Calculated properties

r2SCAN+D3(BJ) run on LaAl2B2 (P-3m1), on the lattice of LaAl2C2 finished: calculated E_gap = 0.00 eV
HSE06 hybrid DFT run on Ba₂AuCu (P4/mmm, #123) finished: density of states N(E) averaged over approximately E_F ± 0.2 eV = 0.805 states/eV per atom
DFT-LDA run on SnCdS2 (R-3m), on the lattice of SnHgS2 (remark: doubtful: it relaxed to a cell whose proportions differ from the given one's by over 8%) finished: density of states N(E) averaged over approximately E_F ± 0.2 eV = 0.197 states/eV per atom, avg. Fermi velocity v_F = 5.478 10⁵ m/s
HSE06 hybrid DFT run on Cd₅Se₃Te₂ (R3m, #160), uniaxial strain ε = +0.75% along [0001] finished: mean lateral strain ε_lat = -0.217 %
DD-RSH-CAM run on dilithium peroxide (LiO) (P4₂/mnm, #136), at a pressure of 20 GPa finished: calculated minimum vertical band gap = 9.057 eV; vs experiment: LiO (P63/mmc) at ambient pressure: optical gap 3.0 eV (powder, 295 K, UV/Vis diffuse reflectance)
r2SCAN meta-GGA run on Zn4SeS2Te (I-4) finished: ε(0) = 9.6
r2SCAN meta-GGA run on Hf₂N₂S (I4/mmm, #139) (remark: without LO-TO splitting) finished: maximum zone-center phonon frequency (no LO-TO splitting) = 664 cm-1
DFT (PBEsol) run on anti-Ruddlesden-Popper Sr₄Sb₂O (I4/mmm, #139) finished: electron effective mass m* = 0.20 m_0
r2SCAN+rVV10 run on Ag₂ZrCl₆ (R3̄, #148), -2% (0001) biaxial strain finished: average volume per atom = 23.7 Å^3/atom
DFT (PBEsol) run on α-PbO2-type germanium(IV) oxide (Pbcn, #60), +1.8% shear, axes [001] and [010] finished: strain energy E_s = 1.159 meV per atom, tangential stress = 2.234 GPa
HSE06 hybrid DFT run on CaZn3Al4 (P4/mmm) finished: formation energy from the elements = -0.14 eV per atom
DFT (PBEsol) run on Ir₃PtGa₄ (P4/mmm, #123) (remark: without LO-TO splitting) finished: maximum zone-center phonon frequency (no LO-TO splitting) = 251 cm-1